monoclinic ZnAsP (No. 8), on the lattice of HgAsP by hybrid DFT (HSE06) => calculated energy gap 0.52 eV
orthorhombic AlZn4 (No. 65) by r2SCAN+D4+SOC => calculated energy gap 0.00 eV
cubic Ag3NaSiSe4 (No. 215), on the lattice of NaAg3TiSe4 by evGW0@r2SCAN => calculated energy gap 1.59 eV
cubic cesium calcium tribromide by DFT (r2SCAN) => calculated energy gap 5.19 eV
Ruddlesden-Popper Zn2K3F7, +2.4% biaxial strain in the (100) plane, other dimensions held by hybrid DFT (HSE06) => calculated energy gap 6.46 eV
orthorhombic SnHgCd2S4 (No. 25), on the lattice of Cd2HgZnS4 by r2SCAN0+SOC => calculated energy gap 2.03 eV
monoclinic GaTe (C2/m), +4.5% uniaxial strain along [010] by HSE06+D3(BJ) => calculated energy gap 1.21 eV; vs expt.: unstrained GaTe (C2/m): band gap = 1.64 eV (single crystal, 295 K, optical absorption)
Al2ScGaN4 (R3m) by LDA (VWN) => calculated energy gap 1.25 eV
B1 zirconium(IV) carbide, +2% uniaxial strain along [111] by HSEsol => calculated energy gap 0.00 eV
tetragonal AuPtNb2 (No. 139) by hybrid DFT (HSE06) => calculated energy gap 0.00 eV
SnTi2S2Se4 (C2) by r2SCAN+rVV10 => calculated energy gap 0.00 eV
wurtzite magnesium telluride by HSE12s => calculated energy gap 3.34 eV; vs expt.: band gap = 3.49 eV (β, wurtzite, direct)
NaCu3Se2 (P-3m1) by DFT (PBEsol) (remark: doubtful: two programs disagree under PBEsol) => calculated energy gap 0.63 eV
monoclinic PtS2Cl2 (No. 12), +0.8% uniaxial strain along [010] by DD-PBE0 => calculated energy gap 1.26 eV
tetragonal HgNi2FeN (No. 123), on the lattice of FeNi2ZnN by LAK => calculated energy gap 0.00 eV
orthorhombic WNbB2 (No. 38) by DFT (PBEsol) => calculated energy gap 0.00 eV